Q: What does r2SCAN+rVV10 give for Ge2Te3 (space group P-31m)?
A: The sliding energy barrier is 2.18 meV/Å^2 and the sliding energy barrier (higher value if there are two interlayer gaps) is 2.18 meV/Å^2.

Task: estimate the r2SCAN+rVV10 result for Li2SnSe3 (space group Cc).
Answer: K0 30 GPa

Q: What does r2SCAN give for ZrMoAl (space group Amm2) (remark: 38% if the elements aren't told apart)?
A: The proportion of the equilibrium particle surface occupied by the dominant facet type is 24.7 %.

Task: estimate the r2SCAN result for L12 FePd3.
Answer: K0 187 GPa
In experiments on it, the bulk modulus is 183 GPa (atomically ordered cubic (Cu3Au type), high-pressure powder neutron diffraction).

Task: estimate the r2SCAN result for Y2NiInSn5 (space group Amm2).
Answer: elastic shear modulus 38 GPa and Young's modulus E 97 GPa

Task: estimate the r2SCAN result for the (112) surface of Pd5HgSb (space group P4/mmm).
Answer: WF 4.81 eV

Q: What does r2SCAN give for the (101) calcium magnesium oxide surface (space group Pnma)?
A: The surface formation energy is 1.54 J/m2.

Q: What does HSE06 (on a learned potential's structures, which DFT didn't relax again where its forces were small, with any size correction from that potential's own relaxations, and in HSE06's lattice) give for perovskite calcium titanate (space group Pnma) (remark: here with no correction for the supercell's size)?
A: The Em(V_O) along the lowest-barrier path (HSE06) is 0.35 eV.

Task: estimate the HSE06 result for ordered Ba0.0625Sr0.9375O (space group Im-3m).
Answer: calculated band gap Eg 4.55 eV

Task: estimate the r2SCAN result for Nb3Se3S (space group P63/m).
Answer: magnetic moment 0.00 μB/atom

Task: estimate the r2SCAN+U result for Ba2La2Co4O11 (space group Pmmm).
Answer: magnetic moment 0.00 μB/atom

Task: estimate the r2SCAN result for CaLu2O4 (space group Cmcm).
Answer: mass density 8.08 g cm⁻³, energy relative to the most stable decomposition products 44 meV/atom and cohesive energy 6.79 eV atom⁻¹
In the lab, CaLu2O4 (CaFe2O4 type, Pnma) shows a density of 8.09 g/cm³ (single crystal, X-ray diffraction).

Q: What does r2SCAN give for CuPN2 (space group I-42d)?
A: The me* is 0.41 m_0.

Q: What does r2SCAN+rVV10 give for LiSb2Te4 (space group R-3m)?
A: The magnetic moment is 0.00 μB/atom.

Q: What does HSE06+D3 give for CsNaTe (space group P4/nmm)?
A: The magnetic moment is 0.00 μB/atom.

Q: What does r2SCAN give for SrTiN2 (space group P4/nmm)?
A: The magnetic moment is 0.00 μB/atom.

Task: estimate the r2SCAN result for the (111) ZrTi2S surface (space group P4_2/n).
Answer: surface formation energy 1.63 J/m2

Task: estimate the HSE06 result for Ba6Lu2W3O18 (space group R-3m).
Answer: calculated direct band gap 4.28 eV, mass density 7.92 g cm⁻³ and energy relative to the most stable decomposition products -21 meV/atom

Task: estimate the r2SCAN result for TmFeAl (space group Amm2) (remark: 4f moments left out).
Answer: magnetic moment 0.24 μB/atom
Measurements on TmFeAl (MgZn2 type, P63/mmc) find a saturation moment per atom of 0.977 μB.

Q: What does the study of a defect (r2SCAN, along one configuration coordinate) give for Bi at the Ge position (Bi_Ge) in GaGeO3 (space group P-31m)?
A: The FWHM of the defect emission band at 300 K is 0.61 eV and the Huang-Rhys factor of the defect is 15.1.

Task: estimate the r2SCAN result for HgCdTe2 (space group P-4m2).
Answer: elastic shear modulus 14 GPa and Young's modulus E 37 GPa

Q: What does r2SCAN give for Nb6Ni16Si7 (space group Fm-3m)?
A: The mass density is 8.08 g cm⁻³, the energy relative to the most stable decomposition products is -61 meV/atom, the cohesive energy is 5.63 eV atom⁻¹ and the N(EF) is 0.63 per eV per atom.

Q: What does r2SCAN give for Mn9FeCo8Al18 (space group C2/m) (remark: the magnetic order is undecided)?
A: The site magnetic moment (max.) is 2.92 Bohr magnetons, the μ0M is 0.57 T, the absolute DOS spin polarization at EF is 11 % and the energy advantage of parallel spin alignment over the best alternative arrangement is 28 meV per magnetic atom.

Task: estimate the r2SCAN result for CaMg4Zn (space group P6_3/mmc).
Answer: E_f -0.10 eV atom⁻¹

Task: estimate the r2SCAN result for AgCuGa2O4 (space group P-6m2).
Answer: mass density 6.81 g cm⁻³, energy relative to the most stable decomposition products 31 meV/atom and cohesive energy 4.44 eV atom⁻¹

Q: What does r2SCAN give for Sc2(HPO3)3 (space group Pnma)?
A: The magnetic moment is 0.00 μB/atom.

Task: estimate the HSE06 result for CaGa2Sb2O7 (space group R32).
Answer: calculated direct band gap 4.53 eV

Q: What does r2SCAN+rVV10 give for Ca3EuO4 (space group P4/mmm) (remark: the magnetic order is undecided)?
A: The magnetic moment is 0.88 μB/atom.

Task: estimate the r2SCAN result for Hf5OsSb2 (space group I4/mcm).
Answer: magnetic moment 0.00 μB/atom

Q: What does r2SCAN give for α-NaFeO2-type SrHfN2?
A: The r2SCAN high-frequency relative permittivity is 8.57.

Q: What does r2SCAN give for the (110) ordered Hf0.5Zr0.5Re surface (space group Fm-3m)?
A: The WF is 4.50 eV.

Q: What does G₀W₀@r2SCAN (with r2SCAN's spin-orbit coupling added) give for TaVO5 (space group Pnma)?
A: The calculated lowest direct energy gap at the G0W0 level including spin–orbit interaction is 3.99 eV and the calculated G₀W₀+SOC gap difference Eg(direct) − Eg(fundamental) is 0.02 eV.